Computed values

| Compound | Symmetry | Case | measured | Functional | Theoretical smallest direct gap [eV] |
|---|---|---|---|---|---|
| trigonal yttrium aluminum nitride (YAlN2) | No. 156 | +1% (0001) biaxial strain | - | HSE06@PBE | 3.396 |
| half-Heusler LiCdN | F-43m | - | - | B3LYP | 0.578 |
| CuAu-ordered GaP0.5As0.5 | - | -3% (001) biaxial strain | GaP0.5As0.5 (alloy, F-43m): smallest direct gap = 2.04 eV (polycrystal, 1e+17 carriers per cm³, 300 K, electroreflectance) | DFT-HSE06 | 2.133 |
| vacancy-ordered double perovskite Rb2SnCl6 | Fm-3m | - | optical gap = 4.42 eV (powder, diffuse reflectance) | HSE06@PBE | 3.866 |
| Sc2InN3 | I4/mmm | +1.5% biaxial strain in the (001) plane, other dimensions held | - | DFT-PBEsol | 0.506 |
| fluorite CdF2 | Fm-3m | on the lattice of CaF2 | unstrained CdF2 (Fm-3m): smallest direct gap = 8.4 eV | DFT-PBEsol | 3.320 |
| hexagonal sodium niobium sulfide (NaNbS2) | No. 194 | -1.5% [0001] uniaxial strain | - | PBE0@PBE | 2.648 |
| Ca2PI | R-3m | -2.4% biaxial strain in the (11-20) plane | - | HSE06@PBE | 2.603 |